We ran a study of an altermagnet's splitting in HSE06 (with r²SCAN's k-mesh correction) on LiOsO3 [Pnma] and found that its mean altermagnetic spin-splitting energy calculated with the HSE06 hybrid functional is 0.056 eV.
When Li3Ni2Ga3O8 [R-3m] is calculated with DFT (r2SCAN), the formation energy is -1.93 eV per atom.
We ran DFT-PBE on NaGdTiO4 [P4/nmm] and found that its net magnetization is 0.00 μB/atom.
We ran DFT (r2SCAN) on ZnMn2GeN4 [I-42m] and found that its net magnetization is 1.00 μB/atom.
When KB2PO6 [Cc] is calculated with DFT (r2SCAN), the net magnetization is 0.00 μB/atom.
When Tl4GaCl5 [I4] is calculated with DFT-PBE, the formation energy is -0.98 eV per atom.
We ran r²SCAN+rVV10 on KClF2 [I4/mcm] and found that its net magnetization is 0.00 μB/atom.
We ran r²SCAN+rVV10 on LiBi3O4I2 [Amm2] and found that its formation energy is -1.36 eV per atom.
We ran DFT (r2SCAN) on Ra2PdWO6 [Fm-3m] and found that its formation energy is -2.34 eV per atom.
When Cd4MnS5 [R3m] is calculated with DFT (r2SCAN), the calculated energy gap is 1.52 eV.
When AuIn3 [Pm-3m] is calculated with DFT (r2SCAN), the formation energy is -0.22 eV per atom.
We ran DFT (r2SCAN) on LaCu3Hf4O12 [Im-3] (remark: the magnetic order is undecided) and found that its maximum local magnetic moment is 0.49 μ_B, its saturation magnetisation μ_0M_s is 0.10 T, its spin polarization ratio at the Fermi energy (absolute value) is 100 % and its E(lowest non-FM order) − E(FM) is 1 meV per magnetic atom.
When NiHPO4·H2O [Cc] is calculated with r²SCAN+U+rVV10, the net magnetization is 0.00 μB/atom.
We ran DFT-PBE on CuAuSe4 [P21/m] and found that its volume per atom is 23.2 Å³/atom. In the lab, CuAuSe4 (P21/m) shows a volume of 21.67 Å³/atom (diffraction).
We ran DFT (r2SCAN) on Th3NbSn5 [P63/mcm] and found that its formation energy is -0.56 eV per atom.
We ran r²SCAN+rVV10 on Cs2CdICl3 [P21/m] and found that its volume per atom is 38.3 Å³/atom.